With DFT-PBEsol, we obtain for wurtzite gallium phosphide (+1.5% biaxial strain in the (10-10) plane) a theoretical bandgap energy of 1.2 eV. In experiments on GaP (P63mc), the band gap is 2.19 eV (nanostructure, film, 10 K, photoluminescence excitation).
Calculations on Ba1 Ga2 Si1 Zn1 (space group No. 119) with DFT-r2SCAN yield an out-of-plane (c-axis) ρλ product of 46.65 10⁻¹⁶ Ω m².
With SevenNet-l3i5 (machine-learned potential), we obtain for As2 Ba1 O8 Zr1 (space group No. 164) a modulus of rigidity (Hill average) of 28.94 GPa, a Hill Young's modulus E_H of 74.14 GPa, a C11 of 124.4 GPa, a C12 of 70.80 GPa, a C13 of 24.64 GPa and a C33 of 65.99 GPa.
With DFT-r2SCAN, we obtain for gallium nitride (GaN) (space group No. 36) a bulk elastic modulus of 196 GPa. As measured, GaN (hexagonal, P63mc) has a bulk modulus of 193 GPa (isotropic Voigt average from measured single-crystal stiffnesses).
Calculations on Ni1 Si4 Ti1 (space group No. 123) with DFT-r2SCAN yield a V/N of 15 Å3/atom.
With DFT-HSE06, we obtain for Ca1 In3 (space group No. 221) a D(E) averaged from about 0.2 eV below to about 0.2 eV above E_F of 0.393 states/eV per atom and a mean Fermi speed of 9.615 10⁵ m/s.
With PET-MAD-S 1.6 (machine-learned potential), we obtain for ordered ScTe₀.₅S₀.₅ (space group No. 194) a V/N of 21 Å3/atom.
Calculations on Ca2 O1 S1 (space group No. 166) with PET-OMat-S (machine-learned potential) yield a bulk elastic modulus of 72 GPa.
Calculations on Cs1 F4 Tl1 Zn1 (space group No. 107) with DFT-HSE06 yield a lowest q = 0 optical phonon frequency ν_opt (minus sign if imaginary) of 28.25 cm⁻¹.
With DFT-PBEsol, we obtain for Cu1 Ir2 Ta1 (space group No. 139) (-1.6% biaxial strain in the (001) plane) a D(E) averaged from about 0.2 eV below to about 0.2 eV above E_F of 0.573 states/eV per atom, a mean Fermi speed of 5.250 10⁵ m/s, an E_strained − E_unstrained of 6.207 meV per atom and a mean biaxial stress (tension positive) of -4.560 GPa.
Calculations on In3 Zr4 (space group No. 191) with WC yield a V/N of 22 Å3/atom.
Calculations on Al3 Ga2 Ta1 (space group No. 115) with SevenNet-0 (machine-learned potential) yield a ΔE_f of -0.2 eV/atom.
With LDA (VWN), we obtain for Ga3 Y4 Zn1 (space group No. 123) a theoretical bandgap energy of 0.0 eV.
With DFT-r2SCAN, we obtain for Cd2Hg4STe5 (space group P3m1) a ΔE_f of -0.3 eV/atom.
Calculations on Au1 Ga1 Te2 (space group No. 122) with DFT-PBEsol yield a ΔE_f of -0.2 eV/atom.
Calculations on LuVN2 (space group P63/mmc) (on the lattice of LuNbN2) with DFT (LDA) (remark: doubtful: the gap is so narrow that the bands may be crossed or inverted) yield a theoretical bandgap energy of 0.1 eV.